Formula & Space group & System & Theory & Volume [Å³/atom] & measured \\
\hline
B2 Ir2 Na1 & I4/mmm, no. 139 & - & r²SCAN & 15.6 & - \\
B8 Cr1 Ru1 & Fdd2, no. 43 & - & r²SCAN & 7.8 & - \\
GeO2 & I4/m & no spin & r²SCAN+U & 11.3 & GeO2 (P42/mnm): volume = 9.20 Å³/atom (diffraction) \\
Bi1 Na1 Te4 Y4 & R-3m, no. 166 & - & r²SCAN & 30.7 & - \\
Mg3FeAlGeO8 & R3m & - & r²SCAN+U & 10.0 & - \\
As1 P1 & R3m, no. 160 & - & r²SCAN+D4 & 19.0 & - \\
Li2AuAlAs2 & I-42d & - & HSE06 & 17.9 & - \\
MgPt2O4 & I41/a & - & r²SCAN & 11.4 & - \\